Calculated properties

* Co2SrP2 (I4/mmm), Sb_P defect, 10% Sb: PBEsol lattice parameter a 3.779 angstrom, lattice parameter c 11.48 angstrom, doped-site bond distance d_avg, averaged over the 4 nearest neighbours 2.466 angstrom, change in average atomic volume 3.078 %
* Ba2AgSb (Fm-3m), Zn substituting for Ag, 1 in 8: r2SCAN lattice parameter a 8.334 angstrom, doped-site bond distance d_avg, averaged over the 8 nearest neighbours 3.651 angstrom, change in average atomic volume 0.171 %
* α-NaS: PBEsol lattice parameter a 7.594 angstrom, lattice parameter c 5.267 angstrom, D_calc 2.085 g/cm^3, average distance from each atom to its closest neighbor 2.505 angstrom, smallest interatomic separation 2.135 angstrom [experimental value: a = 7.629, c = 5.394 Å (X-ray rotation and powder photographs), density 2.01 g/cm³ (α, Na2O2 type)]
* Ge5Si3 (P3m1), Ga_Ge defect (site 2 of 5), 20% Ga: PBEsol lattice parameter a 3.904 angstrom, lattice parameter c 13.14 angstrom, doped-site bond distance d_avg, averaged over the 4 nearest neighbours 2.455 angstrom, change in average atomic volume 0.226 %
* Mn3Ge (Pm-3m): PBEsol lattice parameter a 3.594 angstrom
* Rb2GeS3 (C2/m), N_S defect (6-fold site), 5.56% N: PBE lattice parameter a 13.62 angstrom, lattice constant b 6.988 angstrom, lattice parameter c 9.861 angstrom, mean nearest-neighbor distance dNN of the dopant site 1.816 angstrom, change in average atomic volume -1.847 %
* Ga4Te3Se (P3m1), S_Se defect, 1 in 4: PBE+D3(BJ) lattice parameter a 4.005 angstrom, lattice parameter c 16.40 angstrom, doped-site bond distance d_avg, averaged over the 3 nearest neighbours 2.450 angstrom, change in average atomic volume -0.647 %
* MoW2NbS8 (P3m1): PBE+D3(BJ) lattice parameter a 3.187 angstrom, lattice parameter c 24.05 angstrom
* PtSe2, S_Se defect in a sheet, 1 in 24: PBEsol lattice parameter a 3.693 angstrom, vertical height h between the lowest and highest atoms 2.648 angstrom, doped-site bond distance d_avg, averaged over the 3 nearest neighbours 2.391 angstrom, relative change in area per atom -0.416 %
* CuNa3O2 (R-3c), Co_Cu defect, 1 in 4: PBE lattice parameter a 6.833 angstrom, lattice parameter c 13.64 angstrom, doped-site bond distance d_avg, averaged over the 2 nearest neighbours 1.756 angstrom, change in average atomic volume 0.889 %
* Ti2SrBaO6 (Amm2), In_Ti defect, 1 in 6: r2SCAN lattice parameter a 7.989 angstrom, lattice constant b 5.672 angstrom, lattice parameter c 5.674 angstrom, doped-site bond distance d_avg, averaged over the 6 nearest neighbours 2.124 angstrom, change in average atomic volume 3.207 %
* AlCuAg (P3m1): PBEsol lattice parameter a 2.810 angstrom, lattice parameter c 6.409 angstrom
* Al2AgCo (P4/mmm): PBEsol lattice parameter a 2.854 angstrom, lattice parameter c 6.686 angstrom
* B2 ZnAu, Ag_Zn defect, 1 in 16: PBE lattice parameter a 3.195 angstrom, doped-site bond distance d_avg, averaged over the 8 nearest neighbours 2.859 angstrom, change in average atomic volume 0.846 %
* SnSi3 (Cm): PBE lattice parameter a 11.33 angstrom, lattice constant b 4.049 angstrom, lattice parameter c 13.28 angstrom, lattice angle β of the conventional cell 91.17 °
* Al3Ga2P3As2 (Cm): PBEsol lattice parameter a 12.99 angstrom, lattice constant b 3.922 angstrom, lattice parameter c 9.597 angstrom, D_calc 3.614 g/cm^3, average distance from each atom to its closest neighbor 2.380 angstrom, lattice angle β of the conventional cell 119.5 °